Q: What does r²SCAN give for SSe2Sn4Te [P2/m] (remark: without LO-TO splitting)?
A: The highest zone-center phonon is 156 cm⁻¹.

Task: estimate the HSE06 result for LiCuP2 [C2/m] (on the lattice of LiAuP2).
Answer: theoretical smallest direct gap 2.087 eV

Task: estimate the OFR2 result for SrZnSi3 [I4mm].
Answer: formation energy -0.2 eV per atom

Q: What does HSE06 give for Cd2MoN4W [P-6m2]?
A: The density of states within about 0.2 eV of the Fermi level is 0.065 states/eV per atom.

Task: estimate the r²SCAN result for Rh2TaTi5 [P-4m2].
Answer: formation energy -0.4 eV per atom

Task: estimate the HSE06 result for PbSi5Sn2 [P-42m] (-0.75% uniaxial strain along [001]) (remark: without LO-TO splitting).
Answer: highest zone-center phonon 437 cm⁻¹

Task: estimate the HSE06 result for AgAl4 [R-3m] (remark: without LO-TO splitting).
Answer: highest zone-center phonon 331 cm⁻¹

Q: What does optB88-vdW give for CsHNaP [P3m1] (at 1 GPa)?
A: The volume is 26 Å³ per atom.

Task: estimate the rVV10 result for ordered Al2Se1.5S1.5 [Cm] (+1% uniaxial strain along [001], other dimensions held).
Answer: theoretical band gap 1.5 eV

Q: What does rVV10 give for Br2ClIPt [C2/m]?
A: The electron effective mass is 0.58 electron masses.

Task: estimate the MS-B86bl result for Ga2GdIr2 [I4/mmm] (+2% uniaxial strain along [001]).
Answer: volume 18 Å³ per atom

Task: estimate the PBEsol result for Ni2PtRu3 [P3m1] (remark: without LO-TO splitting).
Answer: highest zone-center phonon 282 cm⁻¹

Q: What does r2SCAN+D4 give for NaH3N3C3O3Cl [R3m]?
A: The static dielectric constant is 4.

Task: estimate the BLYP result for B19 PtTi [Pmma].
Answer: lowest optical phonon at the zone centre (negative if imaginary) 49.04 cm⁻¹

Task: estimate the HSE06 result for AgAsCl6Rb2 [Fm-3m] (remark: without LO-TO splitting).
Answer: highest zone-center phonon 281 cm⁻¹

Task: estimate the HSE06 result for Ag2CdSSe3Si [Cm] (-1% biaxial strain in the (001) plane) (remark: without LO-TO splitting).
Answer: highest zone-center phonon 484 cm⁻¹

Q: What does LDA give for L21 InMnPd2?
A: The volume is 15 Å³ per atom.

Task: estimate the PBEsol result for Ag8Ni [I4/mmm].
Answer: density of states within about 0.2 eV of the Fermi level 0.335 states/eV per atom, shear modulus (Hill average) 38.67 GPa, Young's modulus (Hill average) 105.3 GPa, elastic constant C11 186.0 GPa, elastic constant C12 78.67 GPa and elastic constant C13 115.1 GPa

Q: What does r²SCAN give for Br3Cl3Rb2Te [Cm]?
A: The lattice constant a is 10.58 Å, the lattice constant b is 10.63 Å, the lattice constant c is 7.512 Å, the density is 3.565 g/cm³, the mean distance to the nearest neighbour is 2.817 Å and the β of the conventional cell is 134.7 °.

Q: What does HSE12s give for F6GaV [R-3] (+1.5% biaxial strain in the (0001) plane)?
A: The volume is 13 Å³ per atom.

Task: estimate the PBEsol+SOC result for AsCaPt [P-6m2] (on the lattice of LaPtAs).
Answer: theoretical band gap 0.0 eV
Experimentally, unstrained AsCaPt (I41md) has a band gap of 0 eV (a metal, no gap).

Q: What does DD-r2SCANH give for HgTe [P3221]?
A: The theoretical band gap is 1.4 eV.
Measurements on HgTe (zincblende, F-43m) find a band gap of 0.0 eV (298 K, zero-gap, direct).

Q: What does HSE06 give for TaZrCN [R3m]?
A: The formation energy is -1.2 eV per atom.

Task: estimate the HSE06+D3 result for antimonselite (Sb2Se3) (-1% uniaxial strain along [001]).
Answer: volume 28 Å³ per atom
When unstrained Sb2Se3 (Pnma) is measured, the volume is 27.09 Å³/atom (diffraction).

Task: estimate the AM05 result for F6GaInMn [P312] (-1.5% biaxial strain in the (0001) plane).
Answer: largest spin moment on one atom 4.589 μB, energy relative to the unstrained cell 2.090 meV/atom and mean in-plane stress, positive in tension -1.314 GPa

Task: estimate the PBEsol result for FeLa3O [Pm-3m].
Answer: magnetic moment 0.5 μB per atom

Task: estimate the PBEsol result for AsSbSr3 [Pmmn].
Answer: electron effective mass 0.42 electron masses

Task: estimate the PBEsol result for Hg5S2SeTe2 [I-4m2].
Answer: volume 30 Å³ per atom

Q: What does PBEsol+DMFT give for KRhS2 [P-3m1]?
A: The theoretical band gap is 1.5 eV.

Q: What does MACE-MPA-0 (machine-learned potential) give for Al3Bi2GaP2 [R3m] (-1.5% biaxial strain in the (0001) plane)?
A: The lowest optical phonon at the zone centre (negative if imaginary) is 32.94 cm⁻¹.

Task: estimate the PBEsol result for ordered Mg0.6Zn0.4Se [I-4m2] (+3% uniaxial strain along [110], other dimensions held).
Answer: energy relative to the unstrained cell 4.618 meV/atom and uniaxial stress, positive in tension 1.992 GPa

Q: What does r2SCAN+D3(BJ)-ATM give for H2IRbS [Pmma]?
A: The volume is 32 Å³ per atom.